| crystal | space group | system | functional | remark | result | measured |
|---|---|---|---|---|---|---|
| Ga2PAs | No. 156 | - | PET-OMAD-S (machine-learned potential) | - | formation energy -0.34 eV/atom | - |
| 1T-TiSe2 | - | neutral V_Ti, Ti-rich limit, 27-atom supercell | PBE+D3(BJ) | - | formation energy 5.60 eV | - |
| WMoS3Se | No. 8 | 2D sheet, 1 monolayer | HSE06@PBE | - | calculated band gap 2.35 eV | - |
| TaNb2WC2 | No. 156 | neutral V_C (next to 3 Nb and 3 Ta), 24-atom supercell, referenced to the pure elements | GGA-PBE | - | formation energy 2.95 eV | - |
| ZrCl3 | P63/mcm | neutral Zr vacancy, 24-atom cell | DFT-LDA | doubtful: the average over energy may be far from the value at the Fermi level itself, and can even change the other way | density of states within about 0.4 eV of the Fermi level 0.015 states/eV per atom | - |
| Ta3Mo2WN6 | No. 143 | - | GGA-PBEsol | - | energy of mixing from TaMoN2 and TaWN2 in the P-6 structure -0.191 meV/atom | - |
| Hf2TiC3 | No. 164 | neutral O_i, 24-atom supercell | WC | - | density of states within about 0.4 eV of the Fermi level 0.163 states/eV per atom | - |
| CsPbI2Cl | No. 123 | - | r²SCAN | - | volume 46.0 Å³/atom | - |
| Bi2Sb2SeS3Te2 | Pm | sheet, 1 layer | PBE+D3(BJ) | doubtful | hole mass (harmonic mean over directions) 0.516 m_e | - |
| Rb2TeBr6 | No. 225 | - | DFT-LDA | - | static dielectric constant 10.5 | - |
| Nb2VSn (010) | No. 40 | thickness t = 11.0 Å | DFT-LDA | doubtful: it includes the strain energy of another functional's geometry | surface energy 2.45 J/m2 | - |
| Bi8Te5Se | No. 10 | - | DFT-LDA | - | calculated band gap 0.00 eV | - |
| MoO3 | No. 191 | - | PET-OMat-S (machine-learned potential) | - | volume 15.2 Å³/atom | MoO3 (Pnma): volume = 12.68 Å³/atom (293 K, diffraction) |
| ScGa2PO7 | No. 8 | - | DFT-LDA | - | volume 11.4 Å³/atom | - |
| layered LiCoO2 (11-20) | No. 166 | thickness t = 4.3 Å | CHGNet 0.3.0 (machine-learned potential) | - | surface energy 0.78 J/m2 | - |
| Ir2Zn11 | I-43m | Ni substituting for Ir, 1 in 4 | GGA-PBEsol | - | density of states within about 0.4 eV of the Fermi level 0.254 states/eV per atom | - |
| Mg3SSe2 | Imm2 | Cu substituting for Mg (next to 1 S and 3 Se), 1 in 15 | HSE | doubtful | net spin moment of the cell 1 μB | - |
| LaB6 | No. 221 | neutral B_i, 28-atom supercell | RPBE | - | density of states within about 0.4 eV of the Fermi level 0.138 states/eV per atom | - |
| CoNiSi4 | No. 166 | - | DFT-LDA | doubtful: it includes the strain energy of another functional's geometry | formation energy -0.48 eV/atom | - |
| Ni2AuAlSb2 | No. 160 | - | MACE-MPA-0 (machine-learned potential) | - | bulk modulus 98 GPa | - |
| CdO | - | (110) film, about 9 Å thick | WC | - | electron affinity 5.17 eV | - |
| ScVTe10 | No. 38 | 2D sheet, 1 monolayer | PBE+D3(BJ) | - | largest spin moment on one atom 1.080 μB | - |
| InAl5N6 | No. 8 | - | GGA-PBEsol | - | density 4.119 g/cm³; mean distance to the nearest neighbour 1.906 Å; lattice constant a 16.59 Å; lattice constant b 3.169 Å; lattice constant c 5.119 Å; β of the conventional cell 90.25 ° | - |
| Mn2CoNi | P4/mmm | (110) surface, 6.1 Å film | GGA-PBEsol | - | spin polarisation near the Fermi level 23.97 %; largest spin moment on one atom 3.287 μB | - |
| AlN | F-43m | - | HSE06@PBE | - | calculated smallest direct gap 5.509 eV | AlN (F-43m): smallest direct gap = 5.93 eV (film, spectroscopic ellipsometry) |
| Hf3ZrO8 | No. 111 | - | MACE-MPA-0 (machine-learned potential) | - | formation energy -3.64 eV/atom | - |
| Sn2GeSiO8 | No. 35 | neutral V_O (site 3 of 4), 24-atom supercell, referenced to the pure elements | PBE+D3 | doubtful: it includes the strain energy of another functional's geometry | formation energy 3.63 eV | - |
| In4SbP3 | No. 215 | - | MACE-MPA-0 (machine-learned potential) | - | shear modulus (Hill average) 23.23 GPa; Young's modulus (Hill average) 61.57 GPa; elastic constant C11 78.39 GPa; elastic constant C12 48.83 GPa; elastic constant C44 31.46 GPa; Poisson's ratio (Hill average) 0.325 | - |
| InAlO3 (10-10) | No. 194 | thickness t = 11.3 Å | PBEsol+D3 | doubtful: it includes the strain energy of another functional's geometry | surface energy 1.43 J/m2 | - |
| Cu2InAlO4 (11-20) | No. 164 | thickness t = 7.7 Å | PBE+D3 | doubtful: it includes the strain energy of another functional's geometry | surface energy 0.97 J/m2 | - |
| gamma-InSe | R3m | - | PBE+D3(BJ) | - | volume 29.3 Å³/atom | - |
| TiGeSi2C2Sn2 | No. 156 | - | r²SCAN | - | density of states within about 0.4 eV of the Fermi level 0.296 states/eV per atom; spin polarisation near the Fermi level 33.88 %; largest spin moment on one atom 1.296 μB | - |